First-principles data

- orthorhombic CuNiRuTa [#47], (001)-plane biaxial strain: -2.4%, cell clamped out of plane: HISS (remark: without LO-TO splitting) ω_max(Γ) 292 cm-1
- Ag8SF6 [R-3], +0.5% biaxial strain in the (10-10) plane: DFT-r2SCAN (remark: without LO-TO splitting) ω_max(Γ) 354 cm-1
- C40 CrSi2 [#180], +4.5% axial strain in the [11-20] direction: DFT (LDA) (remark: without LO-TO splitting) ω_max(Γ) 485 cm-1 [observed: CrSi2 (P6222): highest zone-centre phonon 456 cm⁻¹ (the highest Raman-active mode, at 295 K, by Raman spectroscopy, on a single crystal)]
- orthorhombic PtV5 [#65]: DFT-r2SCAN (remark: without LO-TO splitting) ω_max(Γ) 299 cm-1
- orthorhombic ScNaH4 [#63]: DFT-PBEsol (remark: without LO-TO splitting) ω_max(Γ) 1467 cm-1
- monoclinic GaIn5AsPSb4 [#8], -0.5% axial strain in the [100] direction: PET-MAD-S 1.6 (machine-learned potential) (remark: without LO-TO splitting) ω_max(Γ) 291 cm-1
- trigonal Al2In4PSb5 [#156]: GAM (remark: without LO-TO splitting) ω_max(Γ) 316 cm-1
- ScAlN2 [P4/nmm], at 4.5 GPa: DFT-HSE06 (remark: without LO-TO splitting) ω_max(Γ) 828 cm-1
- LiTlI2 [Cmcm]: DFT-r2SCAN (remark: without LO-TO splitting) ω_max(Γ) 308 cm-1
- wurtzite ZnSe [P63mc], -4.5% biaxial strain in the (10-10) plane: r²SCAN+D4 (remark: without LO-TO splitting) ω_max(Γ) 247 cm-1 [observed: unstrained ZnSe (zincblende, F-43m): highest zone-centre phonon 207 cm⁻¹ (Raman scattering)]
- black phosphorus (P), sheared by +1.5% between the [100] and [001] axes: HSE06+D3(BJ) (remark: without LO-TO splitting) ω_max(Γ) 495 cm-1 [observed: unstrained P (orthorhombic A17 black phosphorus, Cmce): highest zone-centre phonon 467 cm⁻¹ (Raman)]
- GeSn6C [P3m1]: GFN1-xTB (tight binding) (remark: without LO-TO splitting) ω_max(Γ) 564 cm-1
- monoclinic TiSnO3 [#11], +1.2% (010) biaxial strain: rVV10 (remark: without LO-TO splitting) ω_max(Γ) 749 cm-1 [observed: unstrained TiSnO3 (R-3): highest zone-centre phonon 706 cm⁻¹ (powder, 300 K, Raman)]
- trigonal ordered K0.5Na0.5CuSe [#164], -2% (0001) biaxial strain: DFT-r2SCAN (remark: without LO-TO splitting) ω_max(Γ) 229 cm-1
- monoclinic La4Se3SCl4 [#6], (001)-plane biaxial strain: +2.4%, cell clamped out of plane: DFT-r2SCAN (remark: without LO-TO splitting) ω_max(Γ) 231 cm-1
- rhombohedral ZnCaSe2 [#166]: HISS (remark: without LO-TO splitting) ω_max(Γ) 231 cm-1
- hexagonal ordered SrAgP0.5As0.5 [#187]: DFT-PBEsol (remark: without LO-TO splitting) ω_max(Γ) 225 cm-1
- Mg2NiAg3 [R-3m]: DFT-r2SCAN (remark: without LO-TO splitting) ω_max(Γ) 278 cm-1
- trigonal Hg5CdTe6 [#156]: CHGNet 0.3.0 (machine-learned potential) (remark: without LO-TO splitting) ω_max(Γ) 116 cm-1
- tetragonal NbLaO4 [#125]: DFT-PBEsol (remark: without LO-TO splitting) ω_max(Γ) 772 cm-1 [observed: NbLaO4 (C2/c): highest zone-centre phonon 803 cm⁻¹ (at room temperature, by Raman spectroscopy, on a polycrystal)]
- tetragonal SnZr2 [#139]: DFT-PBEsol (remark: without LO-TO splitting) ω_max(Γ) 197 cm-1
- orthorhombic FeB [#63]: CHGNet 0.3.0 (machine-learned potential) (remark: without LO-TO splitting) ω_max(Γ) 596 cm-1
- rhombohedral Al2In3N4As [#160], -3% (10-10) biaxial strain: DFT-r2SCAN (remark: without LO-TO splitting) ω_max(Γ) 771 cm-1
- trigonal Bi4Sb2Se3 [#164], cell parameters taken from Bi4As2Se3: PET-MAD-S 1.6+D3(BJ) (machine-learned potential) (remark: without LO-TO splitting) ω_max(Γ) 173 cm-1